DFT results

We ran DFT-r2SCAN on intermetallic Ca2Ag15In2 [R-3m] and found that its reflectance (450 nm) is 74 %, its reflectance (550 nm) is 84 %, its reflectance (633 nm) is 87 % and its reflectance (650 nm) is 87 %. We ran DFT-HSE06 on C15 CaIr2 [Fd-3m] and found that its calculated band gap is 0.00 eV. Measurements on CaIr2 (Fd-3m) find a band gap of 0 eV (a metal, no gap). When La6P3TeSe2 [C2/m] is calculated with r2SCAN+rVV10, the wavelength (dip in reflectance) is 410 nm and the reflectance (dip in reflectance) is 25 %. We ran DFT-r2SCAN on HfPdAg [P4/nmm] and found that its states at Fermi level with spin-orbit coupling is 0.30 per eV per atom.